{"formula": "monoclinic GeSi3", "sg": "C2/m", "case": "at 1 GPa", "xc": "PET-OMat-S (machine-learned potential)", "remark": "without LO-TO splitting", "highest Γ-point phonon frequency [1/cm]": 500, "observed": "Si0.75Ge0.25 (diamond-type random alloy, Fd-3m): highest zone-centre phonon = 502 cm⁻¹ (film, 300 K, Raman scattering)"}
{"formula": "trigonal Li2SnN2", "sg": "P-3m1", "case": "+1.12% shear strain between [0001] and [1-100]", "xc": "r2SCAN+rVV10", "remark": "without LO-TO splitting", "highest Γ-point phonon frequency [1/cm]": 597}
{"formula": "YSc2InN4", "sg": "I-4m2", "case": "+0.75% biaxial strain in the (001) plane", "xc": "DFT (PBEsol)", "remark": "without LO-TO splitting", "highest Γ-point phonon frequency [1/cm]": 522}
{"formula": "zinc-blende SiGe", "case": "at 3 GPa", "xc": "PET-OMat-S (machine-learned potential)", "remark": "without LO-TO splitting", "highest Γ-point phonon frequency [1/cm]": 414, "observed": "Si0.5Ge0.5 (diamond-type random alloy, Fd-3m): highest zone-centre phonon = 490 cm⁻¹ (film, 300 K, Raman scattering)"}
{"formula": "monoclinic CsBiO2", "sg": "C2/c", "case": "on the lattice of RbBiO2", "xc": "DFT (PBE)", "remark": "without LO-TO splitting", "highest Γ-point phonon frequency [1/cm]": 530}
{"formula": "hexagonal VZrRuN3", "sg": "P-6", "xc": "PET-OMat-S (machine-learned potential)", "remark": "without LO-TO splitting", "highest Γ-point phonon frequency [1/cm]": 616}
{"formula": "tetragonal Li2PbWO6", "sg": "P4/m", "xc": "DFT (PBEsol)", "remark": "without LO-TO splitting", "highest Γ-point phonon frequency [1/cm]": 866}
{"formula": "half-Heusler MnPdSb", "xc": "SevenNet-l3i5 (machine-learned potential)", "remark": "without LO-TO splitting", "highest Γ-point phonon frequency [1/cm]": 143}
{"formula": "rhombohedral AlGaMgO4", "sg": "R3m", "case": "at 6 GPa", "xc": "DFT (PBEsol)", "remark": "without LO-TO splitting", "highest Γ-point phonon frequency [1/cm]": 740}
{"formula": "cubic Sn3N4", "sg": "I-43d", "xc": "DFT (PBEsol)", "remark": "without LO-TO splitting", "highest Γ-point phonon frequency [1/cm]": 698}
{"formula": "AgCoO2", "sg": "R-3m", "case": "-0.75% uniaxial strain along [0001]", "xc": "CHGNet 0.3.0+D3(BJ) (machine-learned potential)", "remark": "without LO-TO splitting", "highest Γ-point phonon frequency [1/cm]": 560}
{"formula": "hexagonal CdS", "sg": "P6_3mc", "xc": "DFT (r2SCAN)", "remark": "without LO-TO splitting", "highest Γ-point phonon frequency [1/cm]": 296, "observed": "CdS (F-43m): highest zone-centre phonon = 246 cm⁻¹ (film, 4.1 nm, 100 K, in situ resonant Raman)"}
{"formula": "ScSbSe2Te", "case": "sheet", "xc": "DFT (PBEsol)", "remark": "without LO-TO splitting", "highest Γ-point phonon frequency [1/cm]": 255}
{"formula": "La2AuGe3Si3", "sg": "Amm2", "xc": "SevenNet-0 (machine-learned potential)", "remark": "without LO-TO splitting", "highest Γ-point phonon frequency [1/cm]": 356}
{"formula": "MgCdZnO3", "sg": "P3m1", "case": "+4.5% uniaxial strain along [0001], other dimensions held", "xc": "PBE+D3", "remark": "without LO-TO splitting", "highest Γ-point phonon frequency [1/cm]": 547}
{"formula": "hexagonal ReFe9", "sg": "P-6m2", "xc": "PET-OMat-S (machine-learned potential)", "remark": "without LO-TO splitting", "highest Γ-point phonon frequency [1/cm]": 262}
{"formula": "cubic TiSiO4", "sg": "F-43m", "xc": "MACE-MPA-0 (machine-learned potential)", "remark": "without LO-TO splitting", "highest Γ-point phonon frequency [1/cm]": 1008}
{"formula": "rhombohedral GaAl3O6", "sg": "R-3", "xc": "DFT (PBEsol)", "remark": "without LO-TO splitting", "highest Γ-point phonon frequency [1/cm]": 716}
{"formula": "tetragonal BaIn2", "sg": "P4/nmm", "case": "-1.5% uniaxial strain along [110]", "xc": "PET-OMAD-S (machine-learned potential)", "remark": "without LO-TO splitting", "highest Γ-point phonon frequency [1/cm]": 127}
{"formula": "GaBCO", "case": "two-dimensional crystal", "xc": "DFT (PBEsol)", "remark": "without LO-TO splitting", "highest Γ-point phonon frequency [1/cm]": 1001}
{"formula": "tetragonal Hf2Ag", "sg": "I4/mmm", "case": "at 6 GPa", "xc": "MACE-MPA-0 (machine-learned potential)", "remark": "without LO-TO splitting", "highest Γ-point phonon frequency [1/cm]": 165}
{"formula": "trigonal YLuO3", "sg": "P-3m1", "xc": "SevenNet-0 (machine-learned potential)", "remark": "without LO-TO splitting", "highest Γ-point phonon frequency [1/cm]": 517}
{"formula": "SnZnTe2", "sg": "P4/mmm", "xc": "DFT (PBE)", "remark": "without LO-TO splitting", "highest Γ-point phonon frequency [1/cm]": 96}
{"formula": "tetragonal SnBi", "sg": "I-4m2", "case": "+2.4% biaxial strain in the (100) plane", "xc": "DFT (r2SCAN)", "remark": "without LO-TO splitting", "highest Γ-point phonon frequency [1/cm]": 84}
{"formula": "rhombohedral InAlSb2", "sg": "R3m", "case": "+2.25% shear strain between [1-100] and [0001]", "xc": "PET-OMat-S (machine-learned potential)", "remark": "without LO-TO splitting", "highest Γ-point phonon frequency [1/cm]": 295}
{"formula": "rhombohedral RbBrF6", "sg": "R-3", "xc": "DFT (PBEsol)", "remark": "without LO-TO splitting", "highest Γ-point phonon frequency [1/cm]": 554, "observed": "highest zone-centre phonon = 564 cm⁻¹ (powder, Raman spectroscopy at room temperature)"}
{"formula": "Zr2V2WMo", "sg": "C2/m", "xc": "SevenNet-0 (machine-learned potential)", "remark": "without LO-TO splitting", "highest Γ-point phonon frequency [1/cm]": 190}
{"formula": "orthorhombic InB2AlP4", "sg": "Amm2", "case": "+2% uniaxial strain along [001]", "xc": "DFT (PBEsol)", "remark": "without LO-TO splitting", "highest Γ-point phonon frequency [1/cm]": 653}
{"formula": "trigonal CaMg2PBi", "sg": "P3m1", "case": "+3.6% biaxial strain in the (11-20) plane", "xc": "WC", "remark": "without LO-TO splitting", "highest Γ-point phonon frequency [1/cm]": 274}
{"formula": "tetragonal Mg6Zn2CN", "sg": "P4/mmm", "xc": "PET-OMat-S (machine-learned potential)", "remark": "without LO-TO splitting", "highest Γ-point phonon frequency [1/cm]": 587}
{"formula": "tetragonal NaGa4", "sg": "I4/mmm", "xc": "DFT (r2SCAN)", "remark": "without LO-TO splitting", "highest Γ-point phonon frequency [1/cm]": 255}
{"formula": "tetragonal SnSi5", "sg": "I-4m2", "xc": "PET-MAD-S 1.6 (machine-learned potential)", "remark": "without LO-TO splitting", "highest Γ-point phonon frequency [1/cm]": 484}